In experiments on unstrained B2S3 (phase not stated), the band gap is 3.7 eV. Within DFT-PBEsol, orthorhombic boron trisulfide (No. 36) (uniaxially strained by +1% along [100], zero transverse strain) is found to have a theoretical band gap of 1.87 eV.

cubic FeRhCoSi (No. 216) (+1% uniaxial strain parallel to [001]) was studied in MACE-MPA-0 (machine-learned potential) (remark: without LO-TO splitting), where its highest zone-center phonon frequency equals 275 cm⁻¹.

orthorhombic Cu2GaAlO4 (No. 58) was studied in DFT-PBEsol (remark: without LO-TO splitting), where its highest zone-center phonon frequency equals 771 cm⁻¹.

BaGeF4 (Amm2) was studied in PBEsol+D3, where its volume equals 17.5 Å³ per atom.

Within DFT-PBEsol, tetragonal Al7NP6 (No. 119) (constrained to the Ga7NP6 lattice) (remark: without LO-TO splitting) is found to have a highest zone-center phonon frequency of 521 cm⁻¹.

TiZr3 (Pmm2) was studied in DFT-r2SCAN, where its volume equals 22.0 Å³ per atom.

monoclinic Ag2Au2Sn (No. 8) was studied in DFT-r2SCAN, where its mean distance from Ag to its 12 nearest neighbours equals 2.975 Å and its mean distance from Au to its 12 nearest neighbours equals 2.972 Å.

monoclinic Cu2ZnSnSeTe3 (No. 8) (+2% biaxial strain parallel to (001)) was studied in DFT-r2SCAN, where its density of states within about 0.2 eV of the Fermi level equals 0.057 states/eV per atom, its energy relative to the unstrained cell equals 4.318 meV/atom and its mean in-plane stress, positive in tension equals 1.240 GPa.

CdZn7S6Se2 (P3m1) was studied in DFT-PBEsol, where its lowest optical phonon at the zone centre (negative if imaginary) equals 27.36 cm⁻¹, its mean electronic relative permittivity equals 6.431, its mean lattice thermal conductivity at 300 K equals 10.48 W/(m K), its lattice thermal conductivity across the c axis at 300 K equals 11.59 W/(m K), its lattice thermal conductivity along the c axis at 300 K equals 8.271 W/(m K) and its mean lattice thermal conductivity at 300 K with a single isotope of each element equals 10.99 W/(m K).

tetragonal LuTa2Ru3 (No. 123) was studied in DFT-PBEsol, where its resistivity times mean free path, ρλ (in the basal plane) equals 10.88 10⁻¹⁶ Ω m², its resistivity times mean free path, ρλ (along c) equals 22.40 10⁻¹⁶ Ω m², its Poisson's ratio (Hill average) equals 0.344, its longitudinal speed of sound in a polycrystal equals 4.605 km/s, its transverse speed of sound in a polycrystal equals 2.244 km/s and its elastic Debye temperature equals 296.4 K.

Within PET-OMat-S (machine-learned potential), tetragonal TiMoRu3Ni3 (No. 99) is found to have a lowest optical phonon at the zone centre (negative if imaginary) of 128.5 cm⁻¹.

Within BEEF-vdW, monoclinic Pd2AuCu2 (No. 12) is found to have a formation energy of -0.11 eV per atom.

Within HISS, orthorhombic Ga3InNAs3 (No. 25) is found to have a volume of 20.2 Å³ per atom.

In the lab, Fe0.25Pt0.75 (alloy, Fm-3m) shows a saturation moment per atom of 0.94 μB (4.2 K, magnetization). tetragonal FePt3 (No. 139) was studied in DFT-r2SCAN, where its net magnetic moment equals 1.07 μB per atom.

hexagonal LuTaN2 (No. 194) was studied in TPSS, where its density of states within about 0.2 eV of the Fermi level equals 0.019 states/eV per atom.

Within GW (G₀W₀@HSE06), hexagonal BaPdO3 (No. 186) is found to have a theoretical smallest direct gap of 4.098 eV.

Within DFT-PBEsol, B2 ZrRu is found to have a density of states within about 0.4 eV of the Fermi level of 0.378 states/eV per atom and a highest zone-centre vibration of the computed cell of 228.2 cm⁻¹.

Within HLE17, orthorhombic CaZn2O3 (No. 71) (remark: doubtful) is found to have a hole mass (harmonic mean over directions) of 1.362 m_e.

rhombohedral HfZrWC2 (No. 160) was studied in SevenNet-0 (machine-learned potential), where its shear modulus (Hill average) equals 82.39 GPa, its Young's modulus (Hill average) equals 221.7 GPa, its elastic constant C11 equals 355.4 GPa, its elastic constant C12 equals 162.3 GPa, its elastic constant C13 equals 190.1 GPa and its elastic constant C33 equals 357.1 GPa.

Within DFT-PBEsol, MoTiSiC3 (P3m1) is found to have a volume of 11.9 Å³ per atom.

Within DFT-HSE06, monoclinic InAl3P2Sb2 (No. 8) ([010], [001] shear strain component = +2.25%) is found to have a theoretical band gap of 1.30 eV.

Within PET-MAD-S 1.6 (machine-learned potential), Ag4Cd (Immm) (remark: without LO-TO splitting) is found to have a highest zone-center phonon frequency of 142 cm⁻¹.

tetragonal NbCuZn2 (No. 123) was studied in DFT-PBEsol, where its volume equals 13.9 Å³ per atom.

Within DFT-HSE06, rhombohedral BaLa2Pt3Sn3 (No. 155) is found to have a volume of 26.2 Å³ per atom.

Rb2Na2HfTe4 (C222) was studied in DFT-HSE06 (remark: doubtful), where its mean electron effective mass equals 1.14 electron masses.

Within r2SCAN+D3(BJ), trigonal ZrPt2Se3Te3 (No. 156) is found to have a formation energy of -0.62 eV per atom.

Within TPSS, hexagonal VSn (No. 191) is found to have a formation energy of -0.08 eV per atom.

tetragonal CuCd2AlS4 (No. 82) was studied in PET-OMAD-S (machine-learned potential), where its bulk modulus equals 72 GPa.

orthorhombic nickel monogermanide (No. 62) (+3% uniaxial strain parallel to [010]) was studied in DFT-r2SCAN, where its electron-phonon coupling constant λ equals 0.215 and its electrons' mean free path at 300 K equals 13.30 nm.

When SiC (P63mc) is measured, the volume is 10.36 Å³/atom (6-layer polytype, diffraction). Within Tersoff (force field), 6H-carborundum (No. 186) is found to have a volume of 9.8 Å³ per atom.

Within PET-OMAD-S (machine-learned potential), orthorhombic InAl2As3 (No. 44) is found to have a volume of 24.5 Å³ per atom.

tetragonal Sr2Cu2CdO2Se2 (No. 139) was studied in MACE-MPA-0 (machine-learned potential), where its lowest optical phonon at the zone centre (negative if imaginary) equals -36.15 cm⁻¹.